With r2SCAN+rVV10, we obtain for tetragonal CaGaAlSe4 [I-4] a V/N of 25.7 Å³/atom. With G0W0@r2SCAN, we obtain for L12 FeNi3 [Pm-3m] (start: r²SCAN) a G0W0 electron lifetime at 2 eV of 4.1 fs, an inelastic mean free path of electrons at 2 eV from one-shot GW of 3.6 nm, a τh at 2 eV (G₀W₀) of 4.0 fs, an inelastic mean free path (IMFP) of 2 eV holes from G₀W₀ of 0.8 nm, an inelastic mean free path of electrons at 5 eV from one-shot GW of 1.5 nm and a ratio of majority-spin to minority-spin electron inelastic mean free paths at 2 eV (G0W0) of 10.5. Calculations on rhombohedral PbBi2Te4 [R-3m] with r2SCAN with the gap of HSE06, with independent particles yield an optical constant k of the film at 193 nm of 1.15 and a Re(ñ) of the film at 193 nm of 1.24. With HSE06+D3, we obtain for rhombohedral Al2(CN2)3 [R-3c] a calculated energy band gap of 4.23 eV. With HSE06, with r2SCAN's spin-orbit correction, we obtain for orthorhombic PbHfS3 [Pnma] (wavelength: 355, thickness: 2000, diameter: 80, bias: 5, gap: HSE06, bands: hse06) a calculated photodiode Eg of 1.68 eV. Calculations on tetragonal Ag2CdSiTe4 [I-42m] (temperature: 900, bands: hse06, carriers: holes, doping: 19) with phonons at Γ and the response to a field (r2SCAN) yield a relative permittivity εr (static, AMSET input) of 11.9 and an effective polar optical phonon energy of 17 meV. Calculations on HgSb2 [I4122] with r2SCAN+rVV10 yield a width of the energy window where the principal components of Re ε differ in sign of 0.00 eV, a CIELAB chroma of 2, a L* of 80, an a* of 1, a b* of -1 and a smallest principal plasma frequency ħω_p of 1.39 eV. In experiments on LaBO3 (Pnma), the volume is 12.39 Å³/atom (296 K, diffraction). Calculations on aragonite-type lanthanum borate with r2SCAN yield a V/N of 12.4 Å³/atom.